Computed values

* PdSnSe4 in C2/m, no. 12, started as C2/m: SCAN+rVV10 volume per atom 23.4 Å3/atom
* Fe7Ni in P2/m: EAM (force field) volume per atom 11.7 Å3/atom
* Mg2AgH5 in Cmcm, no. 63: PBE0-1/3 volume per atom 10.9 Å3/atom
* TiMo4Al in C2/m, no. 12, +1.5% uniaxial strain along [001]: PET-OMat-S (machine-learned potential) volume per atom 15.8 Å3/atom
* C2H6Hg in P21/c, no. 14, at 0.5 GPa: r2SCAN+rVV10 volume per atom 9.9 Å3/atom
* Fe2NiPdTe8 in C2/m, no. 12: PBEsol volume per atom 22.4 Å3/atom
* In2Ga3N2Sb3 in R3m, no. 160: r2SCAN volume per atom 23.4 Å3/atom
* NaScAg2Cl6 in R3, at 6 GPa: PET-MAD-S 1.6 (machine-learned potential) volume per atom 20.9 Å3/atom
* LuBiO4 in P21/c: PET-MAD-S 1.6 (machine-learned potential) volume per atom 13.0 Å3/atom
* La4Ge2SSe in Cmmm: PBEsol volume per atom 27.6 Å3/atom
* Ba2Mg2Sb2O in I4/mmm: N12 volume per atom 26.5 Å3/atom
* VMo3B4 in P-1: r2SCAN volume per atom 10.0 Å3/atom
* Ba2Pt2Pd2P3 in I-4m2, no. 119: HSE12s volume per atom 20.1 Å3/atom
* Au2Sn3Pb in P42/mcm, no. 132: PET-OMat-S (machine-learned potential) volume per atom 27.0 Å3/atom
* iridium disulfide in Pa-3, no. 205: PET-MAD-S 1.6 (machine-learned potential) volume per atom 15.6 Å3/atom; vs experiment: IrS2 (Pnma): volume = 16.54 Å³/atom (diffraction)
* Ni8Al2P in Immm, no. 71, +1.2% uniaxial strain along [100]: PBEsol volume per atom 11.2 Å3/atom